DFT results

- (130) orthorhombic V₃AsO surface (Cmcm, #63), slab: large: BEEF-vdW, on RPBE's structures H adsorption energy (BEEF-vdW) -0.43 eV
- hexagonal MnPdAs (P6̄2m, #189): r2SCAN meta-GGA minimum anti-site pair energy 0.21 eV
- rhombohedral Ba₃Dy₄O₉ (R32, #155): r2SCAN meta-GGA (remark: 4f moments left out) total magnetic moment per atom 0.00 μB per atom
- TiRe3 (Immm): r2SCAN meta-GGA modulus of rigidity (G) 156 GPa, E-modulus 402 GPa
- monoclinic Pb₂Ti₃O₈ (C2/m, #12): r2SCAN+rVV10 (on a learned potential's structures, which DFT didn't relax again where its forces were small, with any size correction from that potential's own relaxations) oxygen vacancy migration energy for three-dimensional diffusion 2.02 eV
- Sc5Si2Te2 (Cmce), face: (1 0 0), rich: Sc: r2SCAN meta-GGA (100) surface energy γ for the lowest-energy termination at the scandium-rich limit 0.41 J/m^2, WF of the (100) termination with the lowest surface energy at the Sc-rich chemical potential limit 3.77 eV
- trigonal Ga₈CrV₇O₂₄ (P3̄m1, #164): r2SCAN+U formation energy from the elements -2.29 eV atom⁻¹
- BeCr2O4 (Pnma): r2SCAN meta-GGA V/N 9.0 Å³/atom
- hexagonal Ba₄Nb₂O₉ (P6₃/m, #176): r2SCAN meta-GGA theoretical band-gap energy 4.12 eV
- Nb5N6 (P63/mcm), dilute Pd solute: r2SCAN meta-GGA Pd solution enthalpy 2.13 eV, E_sol(Pd) at the solubility limit 2.23 eV, Pd solute misfit volume ΔV 3.1 Å3
- galena (lead monosulfide) (Fm3̄m, #225): r2SCAN meta-GGA V/N 26.7 Å³/atom; vs experiment: volume = 26.15 Å³/atom (diffraction)
- ZrNi2 (Fd-3m), (311) surface, no spin: r2SCAN meta-GGA γ_surf 2.12 J/m^2